TaW (Cmmm) by PET-MAD-S 1.6 (machine-learned potential) -> mean atomic volume 16.9 Å3/atom
L12-ordered Fe3Pd, under 3 GPa by AM05 -> mean atomic volume 12.1 Å3/atom; vs measured: Fe3Pd (Pm-3m) at ambient pressure: volume = 13.91 Å³/atom (diffraction)
CaPb2PSb (P3m1) by PBEsol -> mean atomic volume 29.7 Å3/atom
ZrSi (Cmmm) by PBEsol -> mean atomic volume 17.6 Å3/atom; vs measured: ZrSi (Cmcm): volume = 17.49 Å³/atom (diffraction)
ThSbSe (P4/nmm) by SevenNet-l3i5 (machine-learned potential) -> mean atomic volume 27.0 Å3/atom
HgPbSTe (R3m) by LDA -> mean atomic volume 32.5 Å3/atom
SiTeBr2 (C2/m) by rVV10 -> mean atomic volume 28.8 Å3/atom
Mn3Ni (Pm-3m) by MACE-MPA-0 (machine-learned potential) -> mean atomic volume 11.3 Å3/atom
HfNbO4 (P-4m2) by SevenNet-0 (machine-learned potential) -> mean atomic volume 11.2 Å3/atom
Cs2CdS2O6 (R-3m), under 3 GPa by PBEsol -> mean atomic volume 16.2 Å3/atom
NbLi (Pm-3m) by LDA -> mean atomic volume 14.4 Å3/atom
SnSi3Ge4 (Pmm2) by r2SCAN -> mean atomic volume 23.0 Å3/atom
Ga2Al2P3As (Pm), +2.4% (100) biaxial strain by rSCAN -> mean atomic volume 21.9 Å3/atom
ordered SnSe0.75S0.25 (Pm-3m) by r2SCAN -> mean atomic volume 26.3 Å3/atom
HfWO4 (Pc), -1.5% (100) biaxial strain by MACE-MPA-0 (machine-learned potential) -> mean atomic volume 11.7 Å3/atom
ordered Ta0.5Nb0.5C (Cm) by PET-MAD-S 1.6 (machine-learned potential) -> mean atomic volume 11.2 Å3/atom
AlB2-type TaB2 by PW91 -> mean atomic volume 9.3 Å3/atom; vs measured: volume = 8.93 Å³/atom (diffraction)
GaAl (R-3m), +1.5% biaxial strain in the (10-10) plane by LDA -> mean atomic volume 16.5 Å3/atom
cubic perovskite PbZrO3, under 6 GPa by PET-OMat-S (machine-learned potential) -> mean atomic volume 14.2 Å3/atom; vs measured: PbZrO3 (Pbam) at ambient pressure: volume = 14.25 Å³/atom (300 K, diffraction)
In2NAs (R3m), -1% uniaxial strain along [0001] by MACE-MPA-0 (machine-learned potential) -> mean atomic volume 22.3 Å3/atom
Cd4Bi6ICl (C2) by vdW-DF-cx -> mean atomic volume 32.9 Å3/atom
CsNaBeF4 (P63) by SevenNet-0 (machine-learned potential) -> mean atomic volume 18.7 Å3/atom
MgZnSe2 (P3m1), +1% uniaxial strain along [1-100] by PBE -> mean atomic volume 25.4 Å3/atom
SnGe2Te3 (Cm), -2% (100) biaxial strain by PET-OMat-S (machine-learned potential) -> mean atomic volume 29.3 Å3/atom
ordered InP0.5Sb0.5 (P3m1) by SevenNet-0 (machine-learned potential) -> mean atomic volume 31.4 Å3/atom
ScAlB2N4 (P3m1) by LDA -> mean atomic volume 8.7 Å3/atom
Pb2ZrTiO6 (I4mm), +2% (001) biaxial strain by PBEsol -> mean atomic volume 13.5 Å3/atom
Mg2PdZn (P4/mmm), -0.5% uniaxial strain along [001] by PET-OMat-S (machine-learned potential) -> mean atomic volume 17.0 Å3/atom
FeNi (Pmmn) by SevenNet-l3i5 (machine-learned potential) (remark: doubtful: it relaxed to a cell whose proportions differ from the given one's by over 8%) -> mean atomic volume 11.3 Å3/atom; vs measured: FeNi (P4/mmm): volume = 11.49 Å³/atom (diffraction)
Sb2S3 (R-3m) by LDA -> mean atomic volume 22.7 Å3/atom; vs measured: Sb2S3 (Pnma): volume = 24.30 Å³/atom (diffraction)
Ta3VO10 (Pm), -1% (001) biaxial strain by PBE -> mean atomic volume 13.6 Å3/atom
SnHgZnO3 (Cm), under 8 GPa by RPBE -> mean atomic volume 13.5 Å3/atom